Compound; Space group; System; Functional; Remark; Result; observed
tetragonal AlGeTaO₆; #102; +1% [001] uniaxial strain; DFT (r2SCAN); -; volume per atom 10.0 A^3/atom; -
CaNiSi2; P63/mmc; -1% uniaxial strain along [0001]; mTASK; -; average DOS within approximately ±0.2 eV of the Fermi level 0.255 states/eV per atom; -
orthorhombic Au₅CaSi₂; #71; -; DFT (PBEsol); -; volume per atom 18.6 A^3/atom; -
orthorhombic CdPdMnTi; #47; under biaxial strain of +1.5% in the (010) plane; MS0; doubtful; net magnetic moment μ 0.40 μ_B/atom; -
CIN; Pmmn; at 1.5 GPa; PBEsol+D3(BJ); -; average electron effective mass 0.79 m_0; -
hexagonal CuTi₆P₂; #189; -; DFT (r2SCAN); -; formation energy per atom -0.78 eV per atom; -
monoclinic RuTa₂; #12; -1.2% [100] uniaxial strain; hybrid DFT (HSE06); -; volume per atom 16.4 A^3/atom; -
orthorhombic zinc diarsenide (ZnAs₂); #33; -; DFT (PBEsol); -; average electron effective mass 0.46 m_0; ZnAs2 (monoclinic, P21/c): electron mass 0.35 m_e
yttrium iodide (YI₃); -; ultrathin sheet; DFT (r2SCAN); -; theoretical lowest direct bandgap 2.425 eV; -
alpha-lead(II) oxide; -; +2% [110] uniaxial strain; rVV10; -; volume per atom 20.9 A^3/atom; unstrained PbO (P4/nmm): volume 19.88 Å³/atom (300 K, diffraction)
rhombohedral BiGaCdSe; #160; -; DFT (LDA); -; theoretical Eg 0.00 eV; -
tetragonal IrNbPb₂O₆; #123; P4/mmm-ordered, unlike-pair fraction 33%; CHGNet 0.3.0 (machine-learned potential); -; energy relative to the Fm-3m ordering 46.44 meV/atom; -
cubic SrCsH₃; #221; same cell size and shape as CsCaH₃; DFT (r2SCAN); -; "average nearest-neighbour interatomic distance 2.495 Å; mean bond length between the Sr site and its 6 nearest neighbours 2.304 Å"; -
orthorhombic MoZrGe₄; #22; same cell size and shape as TiMoGe₄; DFT (PBEsol); -; average DOS within approximately ±0.2 eV of the Fermi level 0.425 states/eV per atom; -
SiS2; C2/m; -; DFT (PBEsol); doubtful; average electron effective mass 0.39 m_0; -
Ti5Ru3; Im-3m; -; WC; -; volume per atom 14.6 A^3/atom; -
Ba3CaS4; P4/mmm; -; DFT (PBEsol); -; volume per atom 29.7 A^3/atom; -
monoclinic BiAs₃Te₆; #11; -; hybrid DFT (HSE06); -; theoretical Eg 0.65 eV; -
rhombohedral magnesium gallate (MgGa₂O₄); #160; -; DFT (PBEsol); -; volume per atom 10.3 A^3/atom; -
W2FePt9; P4/mmm; -; DFT (LDA); -; "average DOS within approximately ±0.4 eV of the Fermi level 1.093 states/eV per atom; spin polarization around the Fermi energy -31.70 %; largest atomic spin magnetic moment 2.962 μ_B"; -
Pu2C3-type yttrium sesquicarbide; -; at 16 GPa; vdW-DF3-opt1; -; average DOS within approximately ±0.4 eV of the Fermi level 0.344 states/eV per atom; -
monoclinic Ni₃ZrSi₂; #12; -; PET-OMat-S (machine-learned potential); without LO-TO splitting; highest optical phonon frequency at Γ 450 cm-1; -
Al3B3N3SbP2; P31m; -0.75% biaxial strain in the (0001) plane; hybrid DFT (HSE06); -; strain component in the direction normal to (0001) 0.203 %; -
rhombohedral Co₇Mo₃W₂Nb; #160; under biaxial strain of -1.2% in the (0001) plane; DFT (r2SCAN); -; "average DOS within approximately ±0.4 eV of the Fermi level 1.073 states/eV per atom; spin polarization around the Fermi energy -23.00 %; largest atomic spin magnetic moment 1.767 μ_B; strain energy per atom 5.696 meV/atom; direction-averaged in-plane stress σip (positive for tension) -5.744 GPa"; -